| compound | symmetry | system | measured | theory | remark | result |
|---|---|---|---|---|---|---|
| rhombohedral GaF3 | - | - | a = 5, c = 12.97 Å (VF3 type) | PBE | - | lattice constant a 5.089 Å; lattice constant c 13.38 Å |
| orthorhombic Hf3Ti3N4O6 | Amm2 | P_O defect (next to 1 Hf and 2 Ti), 1 of 18 replaced | - | SevenNet-0 (machine-learned potential) | - | substitution energy 6.2 eV |
| TiGeSi | C2/c | - | - | PBEsol | - | volume 15 Å³ per atom |
| hexagonal TiCu | P-6m2 | (11-20) surface plane, 5.3 Å thick | - | EAM (force field) | - | surface energy 1.7 J/m² |
| Ti2Se3S | - | two-dimensional (2D) nanosheet | - | r2SCAN | - | ionization potential 6.5 eV |
| CdMnSSe | R3m | - | - | LDA | not the ground state; doubtful | density of states within about 0.2 eV of the Fermi level 0.145 states/eV per atom; spin polarisation near the Fermi level 59.79 % |
| monoclinic MgV2O6 | C2/m | Vac_O[0] defect (2-fold site), 27 atoms per supercell, pure elements as reference | - | r2SCAN | - | formation energy 4.4 eV |
| monoclinic Na4SiGeS6 | Cm | - | - | PBE | - | volume 25 Å³ per atom |
| monoclinic Mg3Zn2O5 | C2/m | (100) surface plane, 4.3 Å thick | - | PBE | - | ionization potential 4.2 eV |
| beta-GaS | P63/mmc | - | smallest direct gap 3.05 eV (hexagonal) | HSE06 | - | calculated smallest direct gap 2.595 eV |
| Ga5AlN6 | P31m | neutral Al interstitial, 36-atom cell, from the pure elements | - | PBE | - | formation energy 6.8 eV |
| hexagonal HfWN2 | P-6m2 | (11-20) surface plane, 8.8 Å thick | - | PBEsol | - | density of states within about 0.2 eV of the Fermi level 0.456 states/eV per atom |
| zinc-blende ZnSe | F-43m | (110) surface plane, 15.9 Å thick | surface energy 0.6 J/m² ((110) face, fracture energy, fracture experiments) | PBE | doubtful: it includes the strain energy of another functional's geometry | surface energy 0.3 J/m² |
| orthorhombic HfSiO4 | Cmmm | (010) surface plane, 13.1 Å thick | - | PBE | - | mean distance to the nearest neighbour 1.857 Å; distance between the film's outermost nuclei 12.43 Å; shortest distance between two atoms 1.749 Å |
| trigonal Sn3SeTe2 | P-3m1 | (10-10) surface plane, 7.6 Å thick | - | r2SCAN | doubtful: it includes the strain energy of another functional's geometry | surface energy 0.2 J/m² |
| In3GaSb4 | P-43m | - | - | PBEsol | doubtful | highest zone-centre vibration of the computed cell 187.6 cm⁻¹ |
| hcp Ru | - | V_Ru[0] defect, calculated in a cell of 36 atoms | - | PBEsol | - | mean outward shift of the defect site's first shell of neighbours -0.003 Å; largest shift of a host atom 0.026 Å |
| monoclinic Ge2N2O | Cc | (010) surface plane, 8.1 Å thick | - | HSE06@PBE | - | ionization potential 7.5 eV |
| monoclinic Pt4GeSi3 | Pm | Ga_Si defect (site 2 of 3), 1 of 12 replaced | - | PBE | - | density of states within about 0.4 eV of the Fermi level 0.246 states/eV per atom |
| L10 MnGa | P4/mmm | (110) surface, 15.1 Å film | - | PBEsol | - | mean distance to the nearest neighbour 2.590 Å; distance between the film's outermost nuclei 13.63 Å; shortest distance between two atoms 2.553 Å |
| monoclinic PbCdTeSO6 | Pm | - | - | PBE0@PBE | - | calculated band gap 4.1 eV |
| thortveitite-type Cd2V2O7 | - | (110) surface plane, 5.5 Å thick | - | PBE0 | - | calculated band gap 4.9 eV |
| TiO2(B) | - | (100) surface plane, 17.6 Å thick | TiO2 (rutile, P42/mnm): mean surface energy 2.2 J/m² (calorimetry) | SevenNet-0 (machine-learned potential) | - | surface energy 0.7 J/m² |
| In2PAs | R3m | (11-20) surface, 4.3 Å film | - | LDA | - | ionization potential 5.4 eV |
| trigonal Ba3SrNb2O9 | P-3m1 | - | Ba3SrNb2O9 (P63/mmc): volume 16.33 Å³/atom (diffraction) | PBE | - | volume 16 Å³ per atom |
| RbKCl2 | P4/mmm | (110) surface, 19.7 Å film | - | PBE | - | ionization potential 6.1 eV |
| trigonal RbTlSnF6 | P3m1 | (11-20) surface plane, 6.2 Å thick | - | HSE06 | - | calculated band gap 6.1 eV |
| trigonal Pt2Al3 | P-3m1 | Ga_Al defect (11-fold site), -0.8% (0001) epitaxial strain, dopant fraction 1/27 | - | PBEsol | - | lattice constant a 4.174 Å; lattice constant c 5.212 Å; mean distance from the doped site to its 11 nearest neighbours 2.799 Å; change in volume per atom 0.026 % |
| orthorhombic CsLi2Cl3 | Cmcm | - | - | MACE-MPA-0+D3(BJ) (machine-learned potential) | - | formation energy -2.1 eV per atom |
| monoclinic Sb3GaSe4Te2 | Cm | two-dimensional (2D) nanosheet, 1L | - | LDA | doubtful | electron affinity 4.6 eV |
| tetragonal In2PN | P-4m2 | - | - | AM05 | - | energy of mixing from InP and InN in the F-43m structure 142.6 meV/atom |
| lonsdaleite (C) | - | (10-11) surface plane, H-terminated 6.8 Å slab | - | PBE | - | electron affinity 0.8 eV |